Calculated properties

crystal & space group & case & measured & method & volume per atom [A^3/atom] \\
\hline
cubic CsSnBr₃ & - & (001) plane strained biaxially by +0.8% & - & CHGNet 0.3.0 (machine-learned potential) & 41.8 \\
AgZn2InTe4 & I-42m & - & - & SevenNet-0 (machine-learned potential) & 32.2 \\
hexagonal InGaTe₃ & P6₃/mmc, no. 194 & - & - & PBE & 33.2 \\
W2CoB2 & Immm & at 4 GPa & W2CoB2 (Immm) at ambient pressure: volume = 10.26 Å³/atom (diffraction) & PBEsol & 10.0 \\
Ga5P4As & R3m & at 0.5 GPa & - & GFN1-xTB (tight binding) & 22.6 \\
trigonal Se & P3221 & - & volume = 26.10 Å³/atom (diffraction) & r2SCAN & 29.0 \\
tetragonal CuInO₂ & P4mm, no. 99 & at 16 GPa & CuInO2 (R-3m) at ambient pressure: volume = 13.60 Å³/atom (diffraction) & PBE+D3(BJ) & 10.9 \\
tetragonal HfO₂ & P4₂/nmc, no. 137 & -1% axial strain in the [001] direction & unstrained HfO2 (P21/c): volume = 11.53 Å³/atom (diffraction) & PBEsol & 10.7 \\
WMo3N4 & Imm2 & -3.6% uniaxial strain along [001] & - & PET-MAD-S 1.6 (machine-learned potential) & 9.9 \\
rhombohedral Ga₄P₂AsSb & R3m, no. 160 & - & - & GFN1-xTB (tight binding) & 24.3 \\
cubic MgTiAgTl & F4̄3m, no. 216 & - & - & r2SCAN & 19.2 \\
tetragonal Cd₅S₂Se₂Te & I4̄m2, no. 119 & - & - & Stillinger-Weber (force field) & 27.6 \\
Pt2PdNiSi4 & Pm & at 12 GPa & - & LDA & 13.1 \\
wurtzite CuCl & P63mc & - & volume = 21.25 Å³/atom (diffraction) & MACE-MPA-0+D3(BJ) (machine-learned potential) & 18.8 \\
tetragonal NaBiS₂ & P4/mmm, no. 123 & at 4 GPa & - & r2SCAN & 21.5 \\
orthorhombic Fe₃CoPt₃Ni₅ & Pmm2, no. 25 & (001) plane strained biaxially by -0.75% & - & EAM (force field) & 11.7 \\